Computed values

| compound | space group | case | functional | volume [Å³ per atom] | measured |
|---|---|---|---|---|---|
| Mg2ZnCu2O5 | Imm2, No. 44 | - | PBEsol | 11.6 | - |
| SiZr2TiO8 | Cmm2, No. 35 | - | HSE06 | 10.8 | - |
| ordered Ga0.4Al0.6P | I-4m2, No. 119 | under 3 GPa | OFR2 | 19.6 | - |
| cubic BaF2 | - | C2/m before relaxation | AFQMC | 19.7 | volume 19.86 Å³/atom (diffraction) |
| RuAl2 | Fddd, No. 70 | -1.5% strain applied along the [010] axis | LAK | 13.9 | - |
| Cu2CdGeSe3Te | Cm, No. 8 | - | PET-OMat-S (machine-learned potential) | 25.2 | - |
| LaIrCu | Imma, No. 74 | - | r²SCAN | 18.3 | - |
| ordered Mg0.5Hg0.5Te | I-42d, No. 122 | under 3 GPa | AM05 | 32.2 | - |
| Hf2SeS | Imma | - | PBEsol | 18.0 | - |
| zinc-blende BeS | F-43m, No. 216 | - | PET-OMat-S+D3(BJ) (machine-learned potential) | 14.0 | - |
| Cu2Al3 | P-3m1, No. 164 | - | EAM (force field) | 13.7 | - |
| In4AlAs3Sb2 | Imm2, No. 44 | - | HSE06 | 29.8 | - |
| LaPdZnGa2 | F222 | - | PBEsol | 19.1 | - |
| Ti2Rh | I4/mmm, No. 139 | - | optB88-vdW | 15.3 | - |
| NbS | P-6m2, No. 187 | - | PBEsol | 15.2 | volume 15.55 Å³/atom (diffraction) |
| In4AuCu | I422, No. 97 | - | SOGGA11 | 21.8 | - |
| Sr4Zr3PbO12 | Im-3m | - | r²SCANh | 14.3 | - |
| Ba2CuO2F | R-3m, No. 166 | (0001) in-plane biaxial strain of +1% | r²SCAN+D3(BJ)-ATM | 21.3 | - |
| InGa3P2As2 | P3m1 | - | PET-OMAD-S (machine-learned potential) | 22.7 | - |
| beta-GaS | P63/mmc | +2.25% uniaxial strain along [0001] | rev-vdW-DF2 | 22.1 | unstrained GaS (P63/mmc): volume 21.57 Å³/atom (diffraction) |
| KF | Fm-3m | -1.6% biaxial strain in the (111) plane | HSE06 | 19.1 | unstrained KF (Fm-3m): volume 19.11 Å³/atom (diffraction) |
| SnO2 | P4_2/nmc, No. 137 | - | LC-ωPBE | 11.1 | SnO2 (P42/mnm): volume 11.91 Å³/atom (diffraction) |
| Cs2MgH4 | I4/mmm, No. 139 | - | WC | 19.0 | Cs2MgH4 (Pnma): volume 23.59 Å³/atom (diffraction) |
| GaAlB2Sb4 | Pmm2 | +3% biaxial strain in the (001) plane | LDA | 23.3 | - |
| ordered AlP0.6As0.4 | R3m, No. 160 | (0001) in-plane biaxial strain of +1.2% | r²SCAN | 21.8 | - |
| Mg2ScSn | P4/mmm | - | r²SCAN | 21.7 | - |
| cubic AlAs | - | (110) in-plane biaxial strain of +0.75% | PBEsol | 23.2 | unstrained AlAs (F-43m): volume 22.67 Å³/atom (diffraction) |
| Ce2Rh | R-3m, No. 166 | - | r²SCAN | 23.6 | - |
| Pb2HgSe2Te | P-3m1 | - | r²SCAN | 29.0 | - |
| InGaAl2Sb4 | Cm, No. 8 | - | PBEsol | 30.3 | - |
| Ca4GeTe5 | I4 | - | PBEsol | 30.3 | - |
| SnCSi6 | Pmm2, No. 25 | - | LDA | 17.8 | - |